Calculated properties

At the r2SCAN+D3(BJ)-ATM level, substitutional Na on the Sn site (NaSn) in pyrochlore lanthanum stannate (1 in 8) (remark: doubtful: it includes the strain energy of another functional's geometry) shows a substitutional energy of 7.61 eV.
According to GGA-PBEsol, Mn2AuC [P63/mmc] has a density of states within about 0.4 eV of the Fermi energy of 0.699 states/eV per atom, a near-EF spin polarization of 5.74 % and a largest atomic spin magnetic moment of 2.186 μB.
According to rev-vdW-DF2, a neutral vacant N site (VN) (next to 1 Hf and 5 Ti) in HfTi4C2N3 [C2/m] (30-atom cell, from the pure elements) (remark: doubtful: it includes the strain energy of another functional's geometry) has an E_f of 3.27 eV.
At the GGA-PBEsol level, Fe3Al4 [I4/mmm] shows a density of states within about 0.4 eV of the Fermi energy of 0.504 states/eV per atom, a near-EF spin polarization of 13.74 % and a largest atomic spin magnetic moment of 1.819 μB.
At the r²SCAN level, BaMnFeAs2 [I-4m2] shows a net spin moment of 1.38 μB per atom.
According to LDA, substitutional Fe on the Ni site (FeNi) (site 1 of 2) in G-phase Ti6Ni7Al16 (1 in 7) (remark: doubtful: it includes the strain energy of another functional's geometry) has a substitutional energy of 0.53 eV.
According to r2SCAN+SOC, substitutional Te on the Sb site (TeSb) (site 2 of 2) in La4Sb3Bi [I4/mmm] (1 in 12) has a substitutional energy of -1.02 eV.
According to rVV10, substitutional Te on the S site (TeS) in NaHS (sodium sulfhydrate) [R3m] (1 in 12) (remark: doubtful: it includes the strain energy of another functional's geometry) has a substitutional energy of 1.54 eV.
At the GGA-PBEsol level, substitutional Pb on the Pd site (PbPd) in δ-Pd2Al3 (3.57% Pb) shows a density of states within about 0.4 eV of the Fermi energy of 0.222 states/eV per atom.
According to r2SCAN+rVV10, Ta substituting for Mn in Ge2MnSe4 [R-3m] (1 in 4) has a unit-cell parameter a of 3.716 Å, a length of lattice vector c of 39.41 Å, an average distance from the dopant site to its 6 nearest neighbors of 2.577 Å and a relative variation of the volume per atom of 2.480 %.
Measurements on HgSe (F-43m) find a volume of 28.15 Å³/atom (diffraction). At the HSE level, HgSe (mercury(II) selenide) [Cmc21] shows a mean atomic volume of 29.5 Å³ per atom.
At the PBEsol+DMFT level, CaCu3Ge4O12 [Im-3] shows a largest long-lived d-shell local moment in the paramagnetic state of 0.860 μB and a largest instantaneous d-shell magnetic moment of 0.939 μB.
According to r2SCAN+SOC, a neutral vacant Sb site (VSb) in Ti10Al3Sb3 [P-62m] (32-atom cell) has a density of states within about 0.4 eV of the Fermi energy of 0.924 states/eV per atom.
At the GW (G₀W₀@PBEsol) level, a neutral vacant Sn site (VSn) in SnZrCl6 [R-3] (32-atom cell) (remark: doubtful) shows a calculated widest band gap in the vicinity of the Fermi level of 2.120 eV.
According to LDA, the (100) surface of ScFe4As2 [P42/mnm] (3.5 Å film) has a density of states within about 0.2 eV of the Fermi energy of 0.782 states/eV per atom, a near-EF spin polarization of 10.07 % and a largest atomic spin magnetic moment of 2.751 μB.
At the GGA-PBEsol level, the (100) surface plane of BaCaPt [P4/nmm] (7.1 Å film) shows a density of states within about 0.2 eV of the Fermi energy of 0.357 states/eV per atom.
According to rev-vdW-DF2, the (001) surface plane of Ba4AgGe [C2/c] (6.2 Å film) (remark: doubtful: it includes the strain energy of another functional's geometry) has a surface energy of 0.32 J/m².
At the mBEEF level, the (101) surface plane of Co5Si [P4/mmm] (9.9 Å film) (remark: doubtful: it includes the strain energy of another functional's geometry) shows a surface energy of 2.49 J/m².
At the PET-MAD-S 1.6+D3(BJ) (machine-learned potential) level, the (110) surface plane of Sr2CdPAs [Cmc21] (12.6 Å film) shows a surface energy of 1.15 J/m².
According to r2SCAN+D3(BJ), WTiMo2Se7S [P1] (close pair) has a density of states within about 0.4 eV of the Fermi energy of 0.327 states/eV per atom and a binding energy Eb of the defect pair (negative for attraction) of 0.028 eV.
At the r²SCAN level, GaSO3H [P-1] shows a CBM effective mass of 1.01 mₑ.
Experiment gives AgAlTe2 (I-42d) a band gap of 2.27 eV (chalcopyrite, direct). At the HSE level, AgAlTe2 (silver aluminum ditelluride) [I-42d] shows a calculated widest band gap in the vicinity of the Fermi level of 2.112 eV and a calculated energy of the lowest unoccupied state relative to the highest occupied state of 2.112 eV.
According to LDA, substitutional Bi on the Co site (BiCo) in Co2C (dicobalt carbide) [Pnnm] (1 in 16) has a density of states within about 0.4 eV of the Fermi energy of 0.931 states/eV per atom.
According to r²SCAN, substitutional W on the Ta site (WTa) in TaNbInC [P-6m2] (1 in 8) has a density of states within about 0.4 eV of the Fermi energy of 0.406 states/eV per atom.
At the SG4 level, Mg14CuAl [P-6m2] shows a density of states within about 0.4 eV of the Fermi energy of 0.352 states/eV per atom.
At the GGA-PBEsol level, the (100) surface plane of Ga3N2P [C2] (15.2 Å film) shows a VBM depth below vacuum of 5.59 eV.
At the BEEF-vdW level, the (11-20) surface plane of Y4SeS2 [R-3m] (9.6 Å film) shows a WF of 3.07 eV.
At the GGA-PBEsol level, BaAuGe2 [Cmcm] shows a formation energy per atom of -0.58 eV per atom.
According to SevenNet-l3i5 (machine-learned potential), Nb5TaGe4 [P4/m] has a mean atomic volume of 17.0 Å³ per atom.
According to r²SCAN, FeCo3Pt [P21/m] has a formation energy per atom of -0.09 eV per atom.
According to HSE, a neutral Rh-on-Ir antisite (RhIr) (site 1 of 2) in MoIr6Rh [P-6m2] (24-atom cell, from the pure elements) (remark: doubtful: it includes the strain energy of another functional's geometry) has an E_f of -0.02 eV.
At the MS-B86bl level, Pd8Au [C2/m] shows a density of states within about 0.4 eV of the Fermi energy of 1.637 states/eV per atom.